DFT results

PET-OMAD-S (machine-learned potential) gives Pt4In3Al in I4/mmm a polycrystalline Poisson's ratio ν (Hill average) of 0.402, a longitudinal sound velocity v$_l$ (polycrystalline) of 3.736 km s⁻¹, a polycrystalline shear wave velocity of 1.513 km s⁻¹ and a θ$_D$^el of 199.4 K.

r²SCAN gives Pt$_4$Pd$_4$Mg in No. 139 a mass density of 15.00 g/cm^3, a mean nearest-neighbour distance of 2.734 Å, a lattice parameter a of 8.283 Å, a c-axis length of 3.971 Å and an average distance from the Pt site to its 12 nearest neighbors of 2.773 Å.

GGA-PBEsol gives GaTiMoC in No. 164 a C$_{33}$ of 305.0 GPa, a C$_{44}$ of 140.8 GPa, a polycrystalline Poisson's ratio ν (Hill average) of 0.223, a longitudinal sound velocity v$_l$ (polycrystalline) of 6.941 km s⁻¹, a polycrystalline shear wave velocity of 4.143 km s⁻¹ and a θ$_D$^el of 578.8 K.

r²SCAN predicts that YPt5 in Cm has a mean atomic volume of 17.4 Å^3/atom.

GGA-PBEsol gives palladium monotelluride in No. 225 (biaxially strained by +1.5% in the (001) plane, cell otherwise fixed) a frequency of the lowest Γ-point optical mode (negative values denote imaginary frequencies) of 126.2 cm-1.

HISS predicts that α-molybdenum diboride (+1% uniaxial deformation along [1-100]) has a theoretical E$_{gap}$ of 0.00 eV. In experiments on unstrained MoB2 (hexagonal, P6/mmm), the band gap is 0 eV (metallic, no gap).

PET-OMat-S (machine-learned potential) predicts that IrFeCaGe$_2$ in No. 22 (F222 configuration) has a bulk modulus K of 104 GPa.

DD-RSH-CAM gives monoclinic benzene (C6H6) in P21/c a theoretical smallest direct gap of 7.298 eV.

r²SCAN predicts that AuCuSr$_4$As$_2$ in No. 123 (P4/mmm site ordering, fraction of unlike pairs = 67%) (remark: doubtful) has a DOS within ~0.4 eV of E$_F$ of 0.282 states/eV per atom.

GGA-PBEsol predicts that Mo3GaC2 in P63/mmc has a frequency of the lowest Γ-point optical mode (negative values denote imaginary frequencies) of 54.16 cm-1.

r²SCAN predicts that Mo$_5$Al in No. 65 (+0.75% equibiaxial strain in (010)) has a mean atomic volume of 15.6 Å^3/atom.

GFN1-xTB (tight binding) gives GeSi$_5$C$_6$ in No. 115 a C$_{33}$ of 321.0 GPa, a C$_{44}$ of 169.0 GPa, a polycrystalline Poisson's ratio ν (Hill average) of 0.227, an empirically estimated Vickers hardness of 20.01 GPa, a longitudinal sound velocity v$_l$ (polycrystalline) of 10.42 km s⁻¹ and a polycrystalline shear wave velocity of 6.195 km s⁻¹.

N12-SX predicts that NiPd$_2$CoSi$_4$ in No. 6 has a DOS within ~0.2 eV of E$_F$ of 0.165 states/eV per atom.

DFT-LDA predicts that CaZrN2 in R-3m (on the lattice of SrZrN2) has a frequency of the lowest Γ-point optical mode (negative values denote imaginary frequencies) of 68.06 cm-1.

GGA-PBEsol predicts that CuTiSc$_2$ in No. 123 (-0.5% uniaxial deformation along [001]) has a mean atomic volume of 18.1 Å^3/atom.

PET-OMAD-S (machine-learned potential) gives ZnHf$_2$C in No. 63 a mean atomic volume of 15.3 Å^3/atom.

MGGAC predicts that xenon in No. 229 (+1.2% shear, axes [001] and [110]) has a conduction-band effective mass of 0.48 m_e.

r²SCAN+D3(BJ) predicts that Ti5S6Te4 in P3m1 has an E$_f$ of -1.28 eV per atom.

r²SCAN+D3(BJ) predicts that C$_2$H$_6$Hg in No. 14 (P = 1.5 GPa) has a volume change of -11.29 %.

r²SCAN predicts that Be$_3$Cd$_5$Se$_6$Te$_2$ in No. 160 has an E$_f$ of -0.60 eV per atom.

r²SCAN+rVV10 gives CuAg3Mo2Te8 in F222 (+2% biaxial strain in the (010) plane, other dimensions held) a mean nearest-neighbour distance of 2.615 Å, a distance from silver to the closest atom in its first coordination shell of 2.745 Å and a longest center-to-vertex distance in the Ag coordination polyhedron of 3.100 Å.

optB86b-vdW gives Ga$_2$SeS in No. 10 (+1% uniaxial deformation along [010]) a theoretical E$_{gap}$ of 1.25 eV.

DFT-LDA gives chalcopyrite copper gallium sulfide (+1.5% uniaxial deformation along [100]) a conduction-band effective mass of 0.14 m_e. As measured, unstrained CuGaS2 (I-42d) has an electron mass of 0.13 m_e (phase-shift-difference).

GGA-PBEsol predicts that hexagonal tantalum disilicide (-0.75% equibiaxial strain in (0001)) has a mean atomic volume of 14.1 Å^3/atom. Measurements on unstrained TaSi2 (P6422) find a volume of 14.47 Å³/atom (diffraction).

HSEsol predicts that Heusler FeCo$_2$Ge has a DOS within ~0.2 eV of E$_F$ of 0.114 states/eV per atom, a spin polarisation of the electronic states near the Fermi level of 100 %, an isotropic shear modulus μ (Hill approximation) of 114.1 GPa, an E$_{Hill}$ of 291.6 GPa, a C$_{11}$ of 322.1 GPa and a C$_{12}$ of 167.3 GPa.

v2-sregTM gives Co$_3$W in No. 223 (without spin polarization) a DOS within ~0.2 eV of E$_F$ of 2.166 states/eV per atom.

GGA-PBEsol predicts that Li$_2$MgSiS$_4$ in No. 121 has a frequency of the lowest Γ-point optical mode (negative values denote imaginary frequencies) of 110.7 cm-1, an E$_{onset}$ (α = 10 μm⁻¹) of 4.125 eV, a reflectivity at 589 nm of 15.96 %, a refractive index n (λ = 589 nm) of 2.330, an extinction coefficient at 589 nm of 0.000 and a refractive index n (λ = 193 nm) of 2.383.

HSE gives Ni$_3$PtBa$_2$ in No. 166 (+1% uniaxial deformation along [0001]) a theoretical E$_{gap}$ of 0.00 eV.

r²SCAN gives TiNbSi4 in C2/m (-1.5% biaxial strain in the (001) plane) a longest center-to-vertex distance in the Ti coordination polyhedron of 2.791 Å and a strain perpendicular to the (001) plane of 0.972 %.

r²SCAN gives InZnAsSe in No. 160 an E$_f$ of -0.57 eV per atom.

GGA-PBEsol predicts that Pd$_3$NiTe$_6$ in No. 160 has an E$_f$ of -0.31 eV per atom.

DFT-LDA gives Al$_4$CuRu in No. 123 (biaxially strained by +2.25% in the (001) plane, cell otherwise fixed) a DOS within ~0.2 eV of E$_F$ of 0.455 states/eV per atom, a total energy per atom referenced to zero strain of 11.89 meV atom⁻¹ and a ⟨σ$_∥$⟩ (tension positive) of 5.266 GPa.